Calculated properties

## SrCo2Al9 (space group P6/mmm, hexagonal)
MACE-MPA-0 (machine-learned potential) results
E_f: -0.40 eV atom⁻¹

## BaB2C2 (space group I4/mcm)
r2SCAN results
E_f: -0.35 eV atom⁻¹

## MoTaSnSe6 (space group P3m1, trigonal)
r2SCAN+rVV10 results
E_f: -0.54 eV atom⁻¹

## Hf2TaV3C4 (space group C2, monoclinic)
r2SCAN results
E_f: -0.78 eV atom⁻¹

## Ta4Rh4Ga2BiSb (space group I-4, tetragonal)
r2SCAN+rVV10 results
E_f: -0.44 eV atom⁻¹

## Zr3IrRhNiAl3 (space group P-6, hexagonal)
TPSS results
E_f: -0.81 eV atom⁻¹

## Ca2SeH2 (space group P-3m1, trigonal)
BEEF-vdW results
E_f: -1.13 eV atom⁻¹

## CuAu-ordered CuInS2 (space group P-4m2)
PET-OMat-S+D3(BJ) (machine-learned potential) results
E_f: -0.55 eV atom⁻¹
experiment: CuInS2 (I-42d): formation enthalpy = -222 kJ/mol (give or take 0.034, from 902 to 1,110 K, by Knudsen-cell mass spectrometry)

## AuAg2Zn (space group P4/mmm)
PET-OMat-S (machine-learned potential) results
E_f: -0.11 eV atom⁻¹

## Ti2InN (space group R3m, rhombohedral)
r2SCAN results
E_f: -1.19 eV atom⁻¹

## B7P4Sb3 (space group R3m, rhombohedral)
PBEsol results
E_f: 0.06 eV atom⁻¹

## Ba2Zn (space group I4/mcm)
r2SCAN results
E_f: -0.08 eV atom⁻¹

## Hf3ZrC2N2 (space group P-6m2)
r2SCAN+rVV10 results
E_f: -1.49 eV atom⁻¹

## HfZrTi2N4 (space group Pmm2, orthorhombic)
PBEsol results
E_f: -1.80 eV atom⁻¹

## ScPt2Sn (space group P63/mmc)
HSE06 results
remark: doubtful: it includes the strain energy of another functional's geometry
E_f: -1.13 eV atom⁻¹

## RbBe4As3 (space group P4/mmm)
GAM results
E_f: 0.25 eV atom⁻¹

## Ba2Bi2O5 (space group P4/mmm)
MACE-MPA-0 (machine-learned potential) results
E_f: -1.99 eV atom⁻¹

## MgCdZnO3 (space group P-3m1, trigonal)
vdW-DF2 results
E_f: -1.91 eV atom⁻¹

## CaCdSi (space group P63/mmc, hexagonal)
revTPSS results
remark: doubtful: it includes the strain energy of another functional's geometry
E_f: -0.35 eV atom⁻¹

## L12 Fe3Ga (space group Pm-3m, cubic)
r2SCAN results
E_f: -0.13 eV atom⁻¹

## Nb3Mo3Al2C4 (space group P3m1, trigonal)
PET-MAD-S 1.6 (machine-learned potential) results
E_f: -0.33 eV atom⁻¹

## La4Ge2Br3Cl (space group Cm, monoclinic)
rev-vdW-DF2 results
E_f: -1.72 eV atom⁻¹

## FePSe (space group Pmn21, orthorhombic)
r2SCAN results
E_f: -0.31 eV atom⁻¹

## Y6Si3Te2S (space group C2/m)
optB88-vdW results
remark: doubtful: it includes the strain energy of another functional's geometry
E_f: -1.25 eV atom⁻¹